DFT results

| Formula | Space group | System | Functional | Remark | Result | measured |
|---|---|---|---|---|---|---|
| Ba<sub>5</sub>V<sub>3</sub>O<sub>12</sub>F apatite | - | H in an interstitial position (H<sub>i</sub>) | the study of a defect (r²SCAN, against HSE06's band edges) | - | defect formation energy for a midgap Fermi level, minimized over the allowed atomic chemical potentials 0.76 eV | - |
| ReCl<sub>3</sub> | P2<sub>1</sub>/m | - | HSE | - | theoretical min. direct gap 1.61 eV; theoretical band gap including spin-orbit coupling 1.58 eV | - |
| Fe<sub>2</sub>TaSi | Fm-3m | - | r²SCAN | - | calculated density 10.73 g/cm³; energy relative to competing phases 107 meV per atom; E<sub>coh</sub> 5.78 eV atom⁻¹; density of states at the Fermi level 0.26 per eV per atom | - |
| InGaTe<sub>2</sub> | P-3m1 | - | r²SCAN+rVV10 | - | calculated density 5.50 g/cm³; energy relative to competing phases 24 meV per atom; E<sub>coh</sub> 3.06 eV atom⁻¹ | - |
| NaCu<sub>4</sub>Zn<sub>5</sub>Sn<sub>2</sub> | P4/mbm | - | r²SCAN | - | calculated density 7.42 g/cm³; energy relative to competing phases 81 meV per atom; E<sub>coh</sub> 2.59 eV atom⁻¹; density of states at the Fermi level 0.23 per eV per atom | - |
| HfTcSi<sub>2</sub> | Pbam | (100) facet | r²SCAN | - | surface formation energy 2.02 J/m² | - |
| ZnCoO<sub>3</sub> | C2/c | - | HSE | - | highest magnetic moment on any atom 0.85 Bohr magnetons; saturation magnetization 0.00 T; energy of the lowest non-ferromagnetic order relative to the ferromagnetic state -7 meV per magnetic atom | - |
| Y<sub>2</sub>Ir<sub>2</sub>Zn | Immm | - | revTPSS | - | total magnetic moment per atom 0.00 Bohr magnetons per atom | - |
| AgIn2AsSe2 | I-4m2 | (001) surface | r²SCAN+rVV10 | - | surface formation energy 0.32 J/m² | - |
| AsTe | Fm-3m | (110) facet | r²SCAN+rVV10 | - | work function φ 4.44 eV | - |
| La2Ti3O9 | P2/m | (10-1) surface | r²SCAN | - | surface formation energy 1.21 J/m² | - |
| B<sub>2</sub>C<sub>3</sub>N<sub>6</sub> | R-3c | - | r²SCAN | - | electron effective mass m* 0.41 m_e | - |
| BaZr5TlN | Pmmn | - | GGA-PBEsol | - | B<sub>0</sub> 47 GPa | - |
| CsNO3 | Pnma | - | r²SCAN+rVV10 | - | shear modulus 11 GPa; Young modulus 29 GPa | - |
| Cs2MnSe2 | Ibam | - | r²SCAN+rVV10 | - | highest magnetic moment on any atom 4.21 Bohr magnetons; saturation magnetization 0.00 T; energy of the lowest non-ferromagnetic order relative to the ferromagnetic state -126 meV per magnetic atom | - |
| CsLiCa<sub>2</sub>Tc<sub>2</sub>O<sub>10</sub> | P4/nmm | - | r²SCAN | - | ΔH<sub>f</sub> -2.15 eV atom⁻¹ | - |
| hexagonal BaTiO<sub>3</sub> | P6<sub>3</sub>/mmc | - | r²SCAN | - | B<sub>0</sub> 156 GPa | BaTiO3 (tetragonal perovskite, P4mm): bulk modulus = 124.6 GPa (290 K, high-pressure neutron powder diffraction) |
| Ni<sub>7</sub>Ge<sub>3</sub> | C2/m | (100) facet | r²SCAN | on (100), O next to Ge and Ni, H to Ni | r2SCAN dissociative adsorption energy of H<sub>2</sub>O (adjacent fragments) -0.36 eV | - |
| AgZn<sub>2</sub>AlTeS<sub>3</sub> | Pmn2<sub>1</sub> | - | the study of doping limits (r²SCAN, against HSE06's band edges) | - | E<sub>F</sub> − E<sub>V</sub> at the p-type doping limit 0.65 eV; E<sub>CBM</sub> − E<sub>pin</sub> for n-type doping 1.23 eV; lesser of the p-type doping limit above E<sub>V</sub> and the n-type doping limit below E<sub>C</sub> 0.65 eV | - |
| CaPb2Bi2 | R-3m | interstitial H | r²SCAN | in a cell of 15 atoms, may include the filling of a band | binding energy E<sub>b</sub> of one inserted H atom -1.13 eV | - |
| B2 YRh | Pm-3m | (111) surface | r²SCAN | - | work function φ 3.28 eV | - |
| Ga<sub>8</sub>Al<sub>7</sub>Ge<sub>2</sub>SiAs<sub>14</sub> | Fmm2 | (100) facet | r²SCAN | on the Ga2Al2GeAs3 side of (100), with the saddle 0.58 eV below the gas | r2SCAN NH<sub>3</sub>(g) dissociative chemisorption barrier 0.00 eV | - |
| Ti<sub>2</sub>TcPd<sub>5</sub> | Pmmm | neutral vacant Ti site (Va<sub>Ti</sub>), under titanium-rich conditions | r²SCAN | - | defect formation energy 3.71 eV | - |
| YAgS<sub>4</sub> | P4/nbm | (001) facet, against: TiO2 | HSE06, with the vacuum from r²SCAN+rVV10 | - | ionisation energy calculated with HSE06 4.12 eV; electron affinity χ calculated with HSE06 2.53 eV | - |
| Ga<sub>6</sub>SnO<sub>10</sub>F<sub>2</sub> | C2/m | (001) facet | r²SCAN+rVV10 | - | E<sub>vac</sub> − E<sub>VBM</sub> (semilocal DFT) 10.29 eV; electron affinity χ from a semilocal functional 7.52 eV | - |
| Sc<sub>15</sub>N<sub>17</sub> | I4mm | (100) facet | r²SCAN+rVV10 | - | surface formation energy 1.41 J/m² | - |
| Nb<sub>2</sub>O<sub>3</sub> | P4/mmm | (110) facet | r²SCAN | - | surface formation energy 0.85 J/m² | - |
| K<sub>2</sub>Y<sub>3</sub>Cu<sub>4</sub>Sn<sub>4</sub> | R-3m | - | r²SCAN+rVV10 | - | mean atomic volume 27.1 Å^3/atom | - |
| hcp Ru | - | (0001) facet | r²SCAN | - | O adsorption energy (r2SCAN) -0.60 eV; C adsorption energy (r2SCAN) 1.33 eV; difference in adsorption energies (C minus O) at the r²SCAN level 1.93 eV | - |
| Ta<sub>2</sub>NiRhBe<sub>2</sub> | Cmcm | (023) facet, treated as non-magnetic | r²SCAN | - | surface formation energy 2.40 J/m² | - |
| AlGeVO5 | Pnma | - | r²SCAN | - | B<sub>0</sub> 160 GPa | - |
| Ba<sub>4</sub>La<sub>2</sub>Cu<sub>5</sub>TaO<sub>14</sub> | P4/mbm | (100) facet | r²SCAN | - | surface formation energy 1.14 J/m² | - |